In experiments on BP (F-43m), the volume is 11.77 Å³/atom (diffraction). PBE+D3(BJ) gives c-BP a volume per atom of 11.4 Å³/atom. GGA-PBEsol gives ordered Mg0.5Zn0.5Se in P3m1 a ΔH_f of -0.92 eV atom⁻¹. r²SCAN+rVV10 gives Pb2HfSnO6 in P4/mmm a ΔH_f of -2.21 eV atom⁻¹. r²SCAN gives PbSnGe2 in P3m1 an average DOS within approximately ±0.2 eV of the Fermi level of 0.072 states/eV per atom. GGA-PBEsol gives Bi3TiHfCu in Pmm2 (+4.5% [001]/[100] shear strain) an average DOS within approximately ±0.2 eV of the Fermi level of 0.690 states/eV per atom, a strain-induced change in total energy of 4.040 meV/atom and a shear stress of 1.295 GPa. rev-vdW-DF2 predicts that AlB5P6 in Amm2 (P = 1.5 GPa) has an a of 6.765 Å, a length of lattice vector b of 3.287 Å, a unit-cell edge length c of 17.51 Å, a D_calc of 2.277 g cm⁻³, a mean nearest-neighbor separation of 1.885 Å and a shortest Al–neighbor distance in the first coordination shell of 2.123 Å. RPBE predicts that TiSi3C4 in R3m has a ΔH_f of -0.16 eV atom⁻¹. LDA gives C15 Co2Ta in Fd-3m (+3.6% strain applied along the [001] axis) an average DOS within approximately ±0.2 eV of the Fermi level of 1.561 states/eV per atom, a spin polarization P close to the Fermi level of -14.27 % and a highest spin magnetic moment among all atomic sites of 0.262 Bohr magnetons. SCAN gives Ag3Au3Sn2 in Pm (remark: doubtful: it includes the strain energy of another functional's geometry) a ΔH_f of -0.04 eV atom⁻¹. GGA-PBEsol gives Ga4SbP3As2 in Cm an a of 12.75 Å, a length of lattice vector b of 3.949 Å, a unit-cell edge length c of 10.33 Å, a D_calc of 4.706 g cm⁻³, a mean nearest-neighbor separation of 2.410 Å and a β (conventional cell) of 119.2 degrees. GGA-PBE predicts that Ti2HfCN2 in P3m1 (+3% uniaxial strain along [0001]) has a calculated band gap of 0.00 eV. optB88-vdW predicts that AlCr2Ti2N3 in P63mc has an average DOS within approximately ±0.4 eV of the Fermi level of 0.474 states/eV per atom, a spin polarization P close to the Fermi level of 13.63 % and a highest spin magnetic moment among all atomic sites of 2.243 Bohr magnetons. HSEsol predicts that ZnSn2MgO4 in P4/nmm (P = 4 GPa) has a calculated band gap of 1.60 eV. GGA-PBEsol gives NbLaBa2O6 in C2/m ((001) biaxial strain, ε = -2.4%) an average electron effective mass of 0.79 m_0. HSE06@PBE predicts that Hg2Pb6S3Se5 in Pm has a calculated band gap of 1.43 eV. GGA-PBEsol predicts that MnFeAl2Sn2 in P-4m2 (-3.6% biaxial strain in the (001) plane) has a volume per atom of 15.8 Å³/atom. AM05 predicts that ordered RuSi0.25Ge0.75 in R3 (remark: doubtful: it includes the strain energy of another functional's geometry) has a ΔH_f of -0.40 eV atom⁻¹. RPBE predicts that TiTaBa2O6 in Fm-3m has an average DOS within approximately ±0.2 eV of the Fermi level of 0.242 states/eV per atom. RPBE predicts that FeNi in R-3m ((0001) biaxial strain, ε = +1.5%) has a calculated band gap of 0.00 eV. Measurements on C (Fd-3m) find a volume of 5.67 Å³/atom (diffraction). PET-OMat-S (machine-learned potential) gives 4H-C a volume per atom of 5.7 Å³/atom. When SiC (phase not stated) is measured, the density is 3.16 g/cm³. GGA-PBE gives SiC in Imm2 an a of 3.109 Å, a length of lattice vector b of 15.33 Å, a unit-cell edge length c of 4.616 Å, a D_calc of 3.026 g cm⁻³, a mean nearest-neighbor separation of 1.781 Å and a shortest C–neighbor distance in the first coordination shell of 1.637 Å. PBE+D3(BJ) gives MoWS2Te2 in P-6m2 an a of 3.316 Å, a unit-cell edge length c of 12.87 Å, a D_calc of 8.120 g cm⁻³, a mean nearest-neighbor separation of 2.571 Å, a shortest W–neighbor distance in the first coordination shell of 2.702 Å and a distance from W to its farthest first-shell neighbor of 2.702 Å. GGA-PBEsol gives ZnMgY4S8 in F-43m (-0.75% strain applied along the [111] axis) a strain-induced change in total energy of 0.359 meV/atom and a uniaxial stress (tension positive) of -0.601 GPa. PBE+D3(BJ) gives CuSn3O4 in P4mm ((100) biaxial strain, ε = -0.8%) an average DOS within approximately ±0.2 eV of the Fermi level of 0.218 states/eV per atom, a spin polarization P close to the Fermi level of -0.97 %, a highest spin magnetic moment among all atomic sites of 0.450 Bohr magnetons, a strain-induced change in total energy of 0.974 meV/atom and an average of the two in-plane principal stresses (tension taken as positive) of -0.903 GPa.